Simulation summary

With DFT-LDA, we obtain for the (010) facet of orthorhombic PbCl₂ (9.0-Å-thick slab) a calculated minimum direct band gap of 3.337 eV. In experiments on PbCl2 (Pnma), the band gap is 4.86 eV (probably a direct gap, at an unstated temperature, from optical spectra, on microcrystals embedded in NaCl).

With SevenNet-l3i5 (machine-learned potential), we obtain for a neutral Si vacancy (site 2 of 2) in GeSi3O8 [C2] (24-atom cell, from the pure elements) an E_form of 15.76 eV.

With GGA-PBEsol, we obtain for a neutral Sc-on-Nb antisite in monoclinic wolframite ScNbO₄ (calculated in a cell of 24 atoms) a cell spin magnetic moment of 2 μ_B and a largest local spin magnetic moment μ_spin of 0.315 μ_B.

Calculations on ScGe₂SbS₅ [P3m1] with rVV10 yield a hole effective mass mh* harmonically averaged over directions of 1.336 m0.

Calculations on Mg₃HgZn₂O₆ [P1] with DFT-LDA yield a volume of 12.4 Å3/atom.

With PET-OMat-S (machine-learned potential), we obtain for the (112̄0) facet of Cd₂Zn₃S₅ [R3m] (4.0-Å-thick slab) a surface energy of 0.26 J m-2.

With GGA-PBE, we obtain for the (0001) facet of hcp Ru [P6₃/mmc] (6.4-Å-thick slab) a surface energy of 2.56 J m-2.

With DFT-LDA, we obtain for delafossite PdCoO2 [R-3m] an average band velocity magnitude at EF of 5.188 10⁵ m/s.

Calculations on a sheet of rhombohedral Bi2Se3 [R-3m] (2 layers) with PBEsol+D3(BJ) yield a calculated minimum direct band gap of 0.522 eV. Experiment gives Bi2Se3 (tetradymite-type layered, R-3m) an optical gap of 0.58 eV (few layers, film, 4 layers, optical absorption).

Calculations on Mo₃CrN₄ [P6̄m2] with DFT-LDA yield a DOS within ~0.2 eV of EF of 0.513 states/eV per atom.

Calculations on a (110)-oriented film of FeAl (~8 Å thick, outermost Al replaced by Rh) with GGA-PBE yield a magnetic moment per atom of 1.42 μB/atom.

Calculations on a 2D slab of Mo₂S₃Se [Pm] (4-layer) with DFT-LDA (remark: doubtful: the gap is so narrow that the bands may be crossed or inverted) yield a calculated minimum direct band gap of 0.417 eV.

Calculations on the (010) facet of BaN₂ [C2/c] (6.5-Å-thick slab) with r²SCAN yield a surface energy of 0.63 J m-2.

With GGA-PBEsol, we obtain for the (100) facet of TiSi2-type TiGe₂ (11.2-Å-thick slab) a DOS within ~0.2 eV of EF of 0.641 states/eV per atom.

Calculations on AlInPAs [Pm] with GGA-PBEsol yield a crystal density of 4.287 g/cm³, a mean nearest-neighbor separation of 2.449 Å, a unit-cell parameter a of 7.063 Å, a lattice constant b of 4.076 Å, a unit-cell edge length c of 9.998 Å and a lattice parameter β (conventional cell) of 90.09 deg.

Calculations on a neutral N monovacancy (5-fold site) in NaSi₂N₃ [Cm] (36-atom cell, μi = μi(pure element)) with PET-OMat-S (machine-learned potential) yield an E_form of 4.07 eV.